Calculated properties

According to r2SCAN, chalcopyrite copper aluminium disulphide (1 1 0) (thickness t = 5.6 Å) has a surface energy σ of 0.61 J/m².
At the PBE level, a neutral In vacancy defect in Sc2InAlO6 [R3] (40 atoms per supercell, pure elements as reference) shows an E_form of 7.06 eV.
At the PW91 level, the (100) surface of Hg2MgS2Se [I-4m2] (4.2 Å film) shows an ionisation energy of 5.60 eV.
At the r2SCAN level, MgCdZn2S4 (0 1 0) [Cm] (thickness t = 3.9 Å) shows a surface energy σ of 0.42 J/m².
At the LAK level, a sheet of ordered W0.5Mo0.5Se2 shows an ionisation energy of 5.34 eV.
According to r2SCAN, Mg2ZnCd3O6 [Cm] has a mean interatomic distance between zinc and its 4 nearest neighbouring atoms of 1.986 Å and a mean interatomic distance between cadmium and its 4 nearest neighbouring atoms of 2.175 Å.
At the PET-OMAD-S (machine-learned potential) level, zinc silicon nitride [R3m] shows a bulk modulus of 182 GPa.
According to LDA, the (1 1 0) surface plane of rutile (titanium(IV) oxide) (thickness t = 6.4 Å) has an ionisation energy of 7.81 eV. Experiment gives it an ionisation energy of 8.2 eV ((110) face).
According to PBE, Ta4C5 [I4/m] has a volume per atom of 12.1 Å³ per atom.
At the PBE level, Na4BiSb3Se8 [R-3m] shows a volume per atom of 26.6 Å³ per atom.
At the AM05 level, ordered Hf0.5Ti0.5O2 [P21] (remark: doubtful: it includes the strain energy of another functional's geometry) shows a formation enthalpy of -3.32 eV/atom. Experiment gives HfTiO4 (orthorhombic alpha-PbO2 type, disordered, Pbcn) a formation enthalpy of -2034 kJ/mol (powder, 298 K, oxide-melt solution calorimetry with tabulated oxide enthalpies).
At the r2SCAN level, TaWMo2 [P2/m] shows a unit cell dimension a of 2.774 Å, a unit cell dimension b of 4.490 Å, a c of 5.297 Å and a conventional unit-cell parameter β of 99.91 degrees.